| compound | symmetry | case | experiment | method | remark | V/N [Å^3/atom] |
|---|---|---|---|---|---|---|
| AuB | P4/nmm | - | - | DFT-PBEsol | - | 12.1 |
| Ag2CaGeS4 | I222 | +1.5% uniaxial strain along [100] | - | r2SCAN+D3(BJ) | - | 21.3 |
| Ni2PdPtSi2 | P4mm | +0.8% uniaxial strain along [001] | - | MACE-MPA-0 (machine-learned potential) | - | 12.9 |
| Ga3AlAs2Bi2 | Pmm2 | - | - | SCAN+rVV10 | - | 26.8 |
| Cu4MnSe4 | I-42m | - | - | DFT-HSE06 | - | 20.0 |
| LuTlSSe | P-6m2 | - | - | MS-PBEl | - | 26.8 |
| Al3GaPAsSb2 | Amm2 | - | - | DFT-PBEsol | - | 25.1 |
| CdTi2 | P6_3/mmc | - | CdTi2 (I4/mmm): volume = 18.36 Å³/atom (diffraction) | DFT (LDA) | doubtful | 17.2 |
| Al9Nb2Ti | Fmmm | - | - | DFT-HSE06 | - | 15.7 |
| BNbO4 | F-43m | - | BNbO4 (I41/amd): volume = 8.81 Å³/atom (diffraction) | DFT-PBEsol | - | 18.3 |
| HfSi5C6 | R3 | - | - | DFT (LDA) | - | 10.9 |
| RuVTiC | P-3m1 | - | - | MACE-MPA-0 (machine-learned potential) | - | 12.2 |
| RbK3Na2As2 | P3m1 | -1% uniaxial strain along [11-20] | - | N12-SX | - | 32.4 |
| AlGaB2P4 | Amm2 | -2% biaxial strain in the (001) plane | - | DFT-r2SCAN | - | 15.3 |
| PdCs2H4 | P4_2/mnm | - | - | PET-OMAD-S (machine-learned potential) | - | 23.3 |
| HfTaAl | Ima2 | - | - | r2SCAN+D3(BJ)-ATM+SOC | - | 18.3 |
| monoclinic SrC2 | - | - | volume = 19.25 Å³/atom (diffraction) | DFT-PBEsol | - | 18.6 |
| BiFeTe | P2_1/c | - | - | DFT-PBEsol | - | 21.1 |
| Mo6NbTi | Amm2 | - | - | SOGGA | - | 15.4 |
| MgSn2O2Cl2 | C2/m | - | - | rVV10 | - | 20.1 |
| GeSi2 | P-3m1 | -1.5% biaxial strain in the (0001) plane | - | SCAN+rVV10 | - | 20.1 |
| Cu2Si | R-3m | - | - | r2SCAN+rVV10 | - | 12.7 |
| B2 FeCo | Pm-3m | -3% biaxial strain in the (111) plane | unstrained FeCo (Pm-3m): volume = 11.66 Å³/atom (diffraction) | EAM (force field) | - | 10.9 |
| Zn3MgS3Te | P3m1 | - | - | r2SCAN+D4 | - | 22.3 |